{"compound": "rhombohedral Ag2SnGeBr6", "space_group": "R3, #146", "system": "-3% uniaxial strain along [0001]", "method": "PBEsol", "remark": "without LO-TO splitting", "ω_max(Γ) [cm-1]": 166}
{"compound": "Pd7Ir", "space_group": "Fm-3m", "method": "HSE06", "remark": "without LO-TO splitting", "ω_max(Γ) [cm-1]": 241}
{"compound": "orthorhombic Rh2Ni2Mg3In", "space_group": "Fmmm, #69", "system": "+1.5% biaxial strain in the (100) plane", "method": "PBEsol", "remark": "without LO-TO splitting", "ω_max(Γ) [cm-1]": 332}
{"compound": "NaAlTe2", "space_group": "P-3m1", "method": "PBEsol", "remark": "without LO-TO splitting", "ω_max(Γ) [cm-1]": 317}
{"compound": "stannite copper manganese tin selenide", "method": "CHGNet 0.3.0 (machine-learned potential)", "remark": "without LO-TO splitting", "ω_max(Γ) [cm-1]": 192}
{"compound": "trigonal SnGe", "space_group": "P3m1, #156", "system": "at 4.5 GPa", "method": "PBEsol", "remark": "without LO-TO splitting", "ω_max(Γ) [cm-1]": 253}
{"compound": "orthorhombic dicyanogen", "space_group": "Pbca, #61", "system": "at 3 GPa", "method": "r2SCAN+D3(BJ)", "remark": "without LO-TO splitting", "ω_max(Γ) [cm-1]": 2414, "observed": "C2N2 (Pbca) at ambient pressure: highest zone-centre phonon = 2340 cm⁻¹ (20 K, Raman spectroscopy)"}
{"compound": "Hf2MnRh", "space_group": "P4/mmm", "system": "+1.6% uniaxial strain along [110], other dimensions held", "method": "r²SCAN", "remark": "without LO-TO splitting", "ω_max(Γ) [cm-1]": 243}